Simulation summary

[PBEsol] ordered Zr0.5Ti0.5Ge (#51): electronic DOS in a window of about ±0.4 eV centered on the Fermi energy = 0.544 states/eV per atom
[revPBE] TaInS2 (#187): electronic DOS in a window of about ±0.4 eV centered on the Fermi energy = 0.398 states/eV per atom
[PBEsol] Co3SiGe (#187), (3,3) superlattice: electronic DOS in a window of about ±0.4 eV centered on the Fermi energy = 1.017 states/eV per atom, spin polarisation in the vicinity of the Fermi level = -33.16 %, maximum local spin moment = 0.762 μ_B
[PBEsol] platinum: electronic DOS in a window of about ±0.4 eV centered on the Fermi energy = 1.488 states/eV per atom
[r2SCAN+rVV10] PdCuInBi (#156): electronic DOS in a window of about ±0.4 eV centered on the Fermi energy = 0.358 states/eV per atom
[revTPSS] FeCoPtNi (Pmmm): electronic DOS in a window of about ±0.4 eV centered on the Fermi energy = 0.665 states/eV per atom, spin polarisation in the vicinity of the Fermi level = -38.57 %, maximum local spin moment = 2.911 μ_B
[GFN1-xTB (tight binding)] Nb2MoWS2Se6 (Pmm2), 1 + 1 superlattice: electronic DOS in a window of about ±0.4 eV centered on the Fermi energy = 0.560 states/eV per atom
[WC] silver (remark: doubtful): electronic DOS in a window of about ±0.4 eV centered on the Fermi energy = 0.261 states/eV per atom
[LAK] A15 Nb3Ga: electronic DOS in a window of about ±0.4 eV centered on the Fermi energy = 1.133 states/eV per atom
[PBE] fct CoPt, (1,1) superlattice: electronic DOS in a window of about ±0.4 eV centered on the Fermi energy = 1.181 states/eV per atom, spin polarisation in the vicinity of the Fermi level = -60.48 %, maximum local spin moment = 1.939 μ_B [observed: CoPt (P4/mmm): ordered moment = 1.7 μB (for Co, on a powder)]
[PBE] HfWN2 (P-6m2): electronic DOS in a window of about ±0.4 eV centered on the Fermi energy = 0.188 states/eV per atom
[PBE] CoIr (#166), (1,1) superlattice (remark: not the ground state): electronic DOS in a window of about ±0.4 eV centered on the Fermi energy = 1.390 states/eV per atom, spin polarisation in the vicinity of the Fermi level = -16.77 %, maximum local spin moment = 1.533 μ_B, Drude ħω_p (rms average over x, y and z) = 7.684 eV, unscreened plasma energy in the basal plane = 7.919 eV, c-axis Drude plasma frequency = 7.192 eV
[rSCAN] NbSiC2 (#186): electronic DOS in a window of about ±0.4 eV centered on the Fermi energy = 0.375 states/eV per atom
[PBE] Rh2SiGe (Pmc21), 1 + 1 superlattice: electronic DOS in a window of about ±0.4 eV centered on the Fermi energy = 0.381 states/eV per atom
[LDA] VSnSe2S2 (#164), (4,4) superlattice: electronic DOS in a window of about ±0.4 eV centered on the Fermi energy = 0.530 states/eV per atom, spin polarisation in the vicinity of the Fermi level = 50.01 %, maximum local spin moment = 1.085 μ_B
[r2SCAN+rVV10] Au3CuSb4 (P2/m): electronic DOS in a window of about ±0.4 eV centered on the Fermi energy = 0.411 states/eV per atom
[PW91] ordered LiTa0.5Nb0.5NCl (#187), (3,3) superlattice: electronic DOS in a window of about ±0.4 eV centered on the Fermi energy = 0.408 states/eV per atom
[PBE] ZrIr2 (Fd-3m): electronic DOS in a window of about ±0.4 eV centered on the Fermi energy = 0.924 states/eV per atom
[PW91] NbMo3 (R-3m): electronic DOS in a window of about ±0.4 eV centered on the Fermi energy = 0.555 states/eV per atom
[PBE] Ag2Cu2NiPdSn2 (#6), (1,1) superlattice: electronic DOS in a window of about ±0.4 eV centered on the Fermi energy = 0.390 states/eV per atom
[optB88-vdW] Pd2CoNiSi4 (#99), (1,1) superlattice: electronic DOS in a window of about ±0.4 eV centered on the Fermi energy = 0.325 states/eV per atom
[r2SCAN] TiW2VC2 (#6): electronic DOS in a window of about ±0.4 eV centered on the Fermi energy = 0.424 states/eV per atom
[r2SCAN] CoRhNi2Cu2 (#25), (1,1) superlattice: electronic DOS in a window of about ±0.4 eV centered on the Fermi energy = 0.886 states/eV per atom, spin polarisation in the vicinity of the Fermi level = -57.00 %, maximum local spin moment = 2.023 μ_B
[PBEsol] Hf2ZrCBN (#6), (1,1) superlattice: electronic DOS in a window of about ±0.4 eV centered on the Fermi energy = 0.185 states/eV per atom
[LDA] Ta4MoWCo2 (P4/mmm), 1 + 1 superlattice: electronic DOS in a window of about ±0.4 eV centered on the Fermi energy = 0.821 states/eV per atom, spin polarisation in the vicinity of the Fermi level = 11.56 %, maximum local spin moment = 0.739 μ_B
[AM05] SrAl4 (I4/mmm): electronic DOS in a window of about ±0.4 eV centered on the Fermi energy = 0.290 states/eV per atom
[PBEsol] ordered Mo0.5W0.5B4 (#59), (2,2) superlattice: electronic DOS in a window of about ±0.4 eV centered on the Fermi energy = 0.103 states/eV per atom
[LAK] hexagonal close-packed lithium: electronic DOS in a window of about ±0.4 eV centered on the Fermi energy = 0.419 states/eV per atom
[optB88-vdW] CaZrIr4 (#216), (1,1) superlattice: electronic DOS in a window of about ±0.4 eV centered on the Fermi energy = 0.664 states/eV per atom
[PW91] InBAl2Sb2AsP (#25), (1,1) superlattice: electronic DOS in a window of about ±0.4 eV centered on the Fermi energy = 0.058 states/eV per atom
[TPSS] PbSiGe2 (#160): electronic DOS in a window of about ±0.4 eV centered on the Fermi energy = 0.161 states/eV per atom
[r2SCAN] AuCu2 (P-3m1): electronic DOS in a window of about ±0.4 eV centered on the Fermi energy = 0.282 states/eV per atom